Computed values

Within r2SCAN meta-GGA, SrSc2ThO6 in #123 is found to have a volume per atom of 13 Å³/atom.
CsLa2CuSe4 in #63 was studied in r2SCAN meta-GGA, where its volume per atom equals 31 Å³/atom. Experimentally, it has a volume of 29.83 Å³/atom (diffraction).